| crystal | space group | theory | result | measured |
|---|---|---|---|---|
| Cu3Au-type Ir3Nb | - | PBE | total magnetic moment per atom 0.00 μB/atom | - |
| Cu2ZnSiTe4 | I-4 | r2SCANh | formation enthalpy -0.29 eV per atom | - |
| Heusler GaNbCo2 | - | r2SCAN+rVV10 | volume 12.9 A^3/atom | volume = 13.17 Å³/atom (diffraction) |
| AgTe3 | P21/c | r²SCAN | formation enthalpy 0.05 eV per atom | - |
| BiLaS3 | Pnma, no. 62 | r²SCAN | ion-clamped dielectric constant (r²SCAN) 10.10 | - |
| InAu2Ca3 | P4/mmm, no. 123 | r²SCAN | formation enthalpy -0.73 eV per atom | - |
| CdNaCsTe2 | I-4m2, no. 119 | r2SCAN+rVV10 | theoretical Eg (direct) 1.67 eV | - |
| Ta2BaRbS6 | P-3m1, no. 164 | HSE06 | theoretical Eg (direct) 0.86 eV | - |
| Na3Fe2O3N | P21 | r²SCAN | volume 13.2 A^3/atom | - |
| PaGeO4 | I41/amd, no. 141 | r²SCAN | maximum local moment m_max 0.82 Bohr magnetons; magnetisation μ0M 0.00 T; FM stabilisation energy against the most favourable competing order -3 meV per magnetic atom | - |
| NaBa2AsTe | P4/nmm | r2SCAN+rVV10 | volume 37.2 A^3/atom | - |
| IrCo2Sr3O9 | P-3m1, no. 164 | r2SCAN+U | volume 11.8 A^3/atom | - |